DFT results

| Formula | Symmetry | Case | experimental value | Method | Remark | E_f [eV atom⁻¹] |
|---|---|---|---|---|---|---|
| 3R-MoS2 | R3m | - | MoS2 (hexagonal, P63/mmc): formation enthalpy = -275.7 kJ/mol, or -0.9525 eV/atom (298 K) | DFT-LDA | doubtful: it includes the strain energy of another functional's geometry | -1.19 |
| orthorhombic Hf2ZnN | Cmcm | - | - | HSE | doubtful: it includes the strain energy of another functional's geometry | -1.02 |
| monoclinic CrFeIr2 | P2/m | superlattice period 2 + 2 | - | SevenNet-0 (machine-learned potential) | - | -0.22 |
| MgVIrZn | F-43m | - | - | SG4 | - | -0.22 |
| tetragonal Nb2NiRu | P4/mmm | superlattice period 1 + 1 | - | WC | - | -0.18 |
| monoclinic ZrCrV4C2 | C2/m | superlattice period 2 + 2 | - | AM05 | doubtful: it includes the strain energy of another functional's geometry | -0.27 |
| rhombohedral Ru2Pt3 | R-3m | - | - | MS1 | doubtful: it includes the strain energy of another functional's geometry | -0.01 |
| HfRh2As2 | P-3m1 | - | - | GGA-PBEsol | - | -0.64 |
| monoclinic Ga2PSb | C2/m | - | - | MACE-MPA-0 (machine-learned potential) | - | -0.02 |
| trigonal Cr6SnGe | P-3m1 | superlattice period 2 + 2 | - | PET-OMat-S (machine-learned potential) | - | 0.18 |
| orthorhombic PdAg4 | Immm | - | - | HSE | doubtful: it includes the strain energy of another functional's geometry | -0.07 |
| tetragonal Pb5SnS6 | P4/mmm | - | - | PET-MAD-S 1.6 (machine-learned potential) | - | -0.66 |
| Sc2C | P-3m1 | - | - | DFT-LDA | doubtful: it includes the strain energy of another functional's geometry | -0.44 |
| trigonal Cs3Rb3TeSe5 | P31m | superlattice period 1 + 1 | - | GGA-PBEsol | - | -0.91 |
| SmOBr | P4/nmm | - | formation enthalpy = -941.3 kJ/mol, or -3.252 eV per atom (with estimated heat capacities, at 298 K, by Knudsen effusion) | r²SCAN+D3(BJ) | - | -3.10 |
| Cr2Rh | Fd-3m | - | - | GGA-PBEsol | - | -0.03 |